Within PET-MAD-S 1.6 (machine-learned potential), Ge4SnSSe4 [R3m] (+0.75% [1-100] uniaxial strain) is found to have a volume of 24.3 Å³ per atom.
Within optPBE-vdW, KAuGe2 [P4/mmm] is found to have a volume of 43.9 Å³ per atom.
La2PtCu [Amm2] was studied in LDA, where its volume equals 23.6 Å³ per atom.
Within LDA, Sr2CdPbS4 [P2/m] is found to have a volume of 24.2 Å³ per atom.
YSbO2S [P3m1] was studied in r²SCAN+rVV10, where its volume equals 16.7 Å³ per atom.
CdAg5 [P4/mmm] was studied in LDA, where its volume equals 16.6 Å³ per atom.
IrPt5Ni3 [P31m] was studied in r2SCAN, where its volume equals 14.0 Å³ per atom.
Within r2SCAN, InGaP2 [P3m1] (at 1 GPa) is found to have a volume of 22.6 Å³ per atom.
Mg3CdS4 [P-4m2] was studied in PBEsol, where its volume equals 23.0 Å³ per atom.
Within mBEEF, NbCo2Cu [Fm-3m] (+1.5% biaxial strain in the (001) plane) is found to have a volume of 12.1 Å³ per atom.
laitakarite (Bi4Se3) (biaxially strained by +1% in the (0001) plane) was studied in rVV10, where its volume equals 32.1 Å³ per atom. Measurements on unstrained Bi4Se3 (R-3m) find a volume of 30.08 Å³/atom (diffraction).
Within MACE-MPA-0 (machine-learned potential), YSbO3 [R3m] is found to have a volume of 18.4 Å³ per atom.
BaWF6 [Fm-3m] (-1% [001] uniaxial strain) was studied in r2SCAN, where its volume equals 23.4 Å³ per atom.
Sr2Rh [Fm-3m] was studied in PET-OMat-S (machine-learned potential), where its volume equals 33.0 Å³ per atom.
Within PET-OMAD-S (machine-learned potential), potassium aurate [Cmcm] (biaxially strained by -0.75% in the (001) plane) is found to have a volume of 18.9 Å³ per atom. In experiments on unstrained KAuO2 (Pmmm), the volume is 15.75 Å³/atom (diffraction).
K2AgF3 [Immm] was studied in vdW-DF3-opt1, where its volume equals 16.8 Å³ per atom.